First-principles data

ordered Sc₀.₂₅In₀.₂₅Al₀.₅N [C2/m] (+0.8% (100) biaxial strain) was studied in DFT-r2SCAN, where its longest In–X distance (X = first-shell neighbor) equals 2.277 angstrom and its strain perpendicular to the (100) plane equals -0.275 %. AgInTe₂ (silver indium telluride) [I-42m] (+0.5% (110) biaxial strain) was studied in vdW-DF2, where its computed minimum direct band gap equals 0.538 eV. Experiment gives unstrained AgInTe2 (I-42d) a smallest direct gap of 1.12 eV (300 K, absorption). Within DFT-r2SCAN, ordered PbS₀.₅Se₀.₅ [R-3m] is found to have a computed bandgap of 0.68 eV. When PbS0.5Se0.5 (alloy, Fm-3m) is measured, the band gap is 0.33 eV (300 K). LaNiN₂ [P4/mmm] was studied in r2SCAN+rVV10, where its V/N equals 13.0 A^3/atom. Within DFT-PBEsol, V₆CO₂ [P-31m] is found to have a C33 of 376.2 GPa, a C44 of 135.7 GPa, a Poisson's ratio from the Hill-averaged bulk and shear moduli of 0.323, a longitudinal sound speed in the polycrystalline material of 7.983 km/s, a shear sound speed (polycrystalline) of 4.082 km/s and a θD^el of 623.4 K. Within DFT-HSE06, InPO₄ (indium(III) phosphate) [I-4] (remark: doubtful) is found to have a harmonic mean of the directional hole effective masses of 4.606 mₑ. ZrTiZn2Cu2In2 [P-4m2] was studied in PBEsol+DMFT, where its largest screened d-shell local moment in the paramagnetic phase equals 0.439 μB, its largest instantaneous d-shell magnetic moment equals 1.754 μB and its effective mass enhancement equals 1.243. LaCuHfS₄ [Imma] was studied in GAM, where its harmonic mean of the directional hole effective masses equals 0.691 mₑ. Si₅C [P3m1] (+1.6% (0001) biaxial strain) was studied in Tersoff (force field), where its V/N equals 16.7 A^3/atom. Within PET-MAD-S 1.6 (machine-learned potential), InGaAlSb₃ [Cmc2₁] is found to have a polycrystalline shear modulus in the Voigt-Reuss-Hill approximation of 25.18 GPa, a Young's modulus (Voigt–Reuss–Hill average) of 64.07 GPa, a Poisson's ratio from the Hill-averaged bulk and shear moduli of 0.272, an empirically estimated Vickers hardness of 3.802 GPa, a longitudinal sound speed in the polycrystalline material of 3.959 km/s and a shear sound speed (polycrystalline) of 2.214 km/s. Within DFT-HSE06, ordered Sc₀.₅Al₀.₅N [Pmc2₁] is found to have a computed bandgap of 2.90 eV. TiGaB [P-6m2] (+1% (0001) biaxial strain, out-of-plane dimension fixed) was studied in MACE-MPA-0 (machine-learned potential), where its lowest optical-branch frequency at the BZ center (negative for an imaginary mode) equals 149.8 cm^-1. Within DFT-r2SCAN, ordered Ir₃Si₀.₅Ge₀.₅ [I-42m] (+0.75% [001] uniaxial strain) is found to have a cell parameter a of 5.251 angstrom, a cell length c of 8.141 angstrom, a theoretical density of 18.55 g/cm3, an average nearest-neighbor distance of 2.485 angstrom, a smallest first-neighbour distance of silicon of 2.429 angstrom and a longest Si–X distance (X = first-shell neighbor) of 2.626 angstrom. 1T-TaSe2 [P-3m1] (-0.8% uniaxial strain along [11-20]) was studied in rVV10 (remark: without LO-TO splitting), where its ω_max(Γ) equals 252 cm^-1. Within r2SCAN+rVV10, CsLiGeF₆ [P312] (+3% (0001) biaxial strain) is found to have a V/N of 16.9 A^3/atom. Hf₂Si (dihafnium silicide) [I4/mcm] was studied in SCAN, where its average DOS within approximately ±0.2 eV of the Fermi level equals 0.378 states/eV per atom. SrAgZnAl₂ [Imm2] was studied in DFT-PBEsol, where its bulk modulus equals 61 GPa. BaCuScSe₃ [P2₁/m] was studied in PET-MAD-S 1.6 (machine-learned potential), where its polycrystalline shear modulus in the Voigt-Reuss-Hill approximation equals 28.78 GPa, its Young's modulus (Voigt–Reuss–Hill average) equals 72.00 GPa, its Poisson's ratio from the Hill-averaged bulk and shear moduli equals 0.251, its longitudinal sound speed in the polycrystalline material equals 4.040 km/s, its shear sound speed (polycrystalline) equals 2.330 km/s and its θD^el equals 262.7 K. AlBN₂ [Pmn2₁] (-1.5% (001) biaxial strain, out-of-plane dimension fixed) was studied in DFT-HSE06, where its computed minimum direct band gap equals 6.266 eV. TiV₂Ga₃ [Cmmm] was studied in DFT-PBEsol, where its average DOS within approximately ±0.2 eV of the Fermi level equals 0.524 states/eV per atom, its polycrystalline shear modulus in the Voigt-Reuss-Hill approximation equals 78.40 GPa, its Young's modulus (Voigt–Reuss–Hill average) equals 200.6 GPa, its Poisson's ratio from the Hill-averaged bulk and shear moduli equals 0.279, its longitudinal sound speed in the polycrystalline material equals 6.005 km/s and its shear sound speed (polycrystalline) equals 3.323 km/s. Within r2SCAN-L, Zr₂S [P-3m1] is found to have a formation energy from the elements of -1.19 eV per atom. Within GFN1-xTB (tight binding), chalcopyrite Ga₀.₅Al₀.₅P (+3% (001) biaxial strain, out-of-plane dimension fixed) is found to have a strain energy of 17.88 meV/atom and an average in-plane stress (tensile positive) of 4.070 GPa. Within HSE03, ordered In₀.₂₅Ga₀.₂₅Al₀.₅N [I-42m] (+2.4% (001) biaxial strain, out-of-plane dimension fixed) is found to have a computed minimum direct band gap of 2.631 eV. Ti2Bi [I4/mmm] was studied in DFT-PBEsol, where its lowest optical-branch frequency at the BZ center (negative for an imaginary mode) equals 67.62 cm^-1.